Measurements on TaSe2 (P63/mmc) at ambient pressure find a volume of 21.75 Å³/atom (diffraction).
Task: estimate the rev-vdW-DF2 result for 3R-TaSe<sub>2</sub> (R3m) (external pressure of 4 GPa).
Answer: atomic volume 20.6 Å³ per atom

Q: What does DFT-r2SCAN give for RbGeO (I4/mmm) (external pressure of 1 GPa)?
A: The atomic volume is 25.4 Å³ per atom.

Q: What does DFT-r2SCAN give for In<sub>4</sub>AlN<sub>3</sub>P<sub>2</sub> (Cm)?
A: The atomic volume is 17.8 Å³ per atom.

Q: What does DFT-HSE06 give for V<sub>2</sub>MoGe<sub>2</sub> (P4/mbm) ((110)-plane biaxial strain: -1%)?
A: The atomic volume is 14.0 Å³ per atom.

Q: What does MS-B86bl give for PtAu (R-3m)?
A: The atomic volume is 15.9 Å³ per atom.

Q: What does DFT-PBEsol give for BaNi3 (R-3m) (-1.5% biaxial strain in the (0001) plane)?
A: The atomic volume is 18.2 Å³ per atom.

Q: What does DFT-PBEsol give for TiAg<sub>6</sub>Al<sub>5</sub> (Cmmm)?
A: The atomic volume is 16.2 Å³ per atom.

Task: estimate the MACE-MPA-0 (machine-learned potential) result for ordered Mg<sub>0.5</sub>Zn<sub>0.5</sub>O (R-3m).
Answer: atomic volume 9.9 Å³ per atom

Experimentally, Mn3Si (Fm-3m) has a volume of 11.71 Å³/atom (diffraction).
Task: estimate the DFT-PBEsol result for Mn<sub>3</sub>Si (Pm-3n) (opposite spins on successive (111) layers).
Answer: atomic volume 10.7 Å³ per atom

Task: estimate the mBEEF result for Ba2RuN2 (I4/mmm).
Answer: atomic volume 22.9 Å³ per atom

In experiments on unstrained SnSe (Fm-3m), the volume is 27.27 Å³/atom (diffraction).
Task: estimate the DFT-PBEsol result for rock salt SnSe (Fm-3m) ((111)-plane biaxial strain: +1.5%).
Answer: atomic volume 26.6 Å³ per atom

Q: What does SevenNet-0+D3(BJ) (machine-learned potential) give for CdSnO<sub>3</sub> (R-3c) ((0001)-plane biaxial strain: +2%)?
A: The atomic volume is 12.9 Å³ per atom.

Task: estimate the DFT-HSE06 result for Hf2FePdP2 (P-4m2).
Answer: atomic volume 16.2 Å³ per atom

Q: What does DFT-PBEsol give for BaCuAg2In (I4mm) (+1.5% uniaxial strain along [001])?
A: The atomic volume is 23.5 Å³ per atom.

Q: What does DFT-PBEsol give for MgCd6S7 (R3m) (-0.75% biaxial strain in the (0001) plane)?
A: The atomic volume is 24.3 Å³ per atom.

Q: What does DFT-PBEsol give for Ir5CoAl4 (P4/mmm) (at 10 GPa)?
A: The atomic volume is 12.8 Å³ per atom.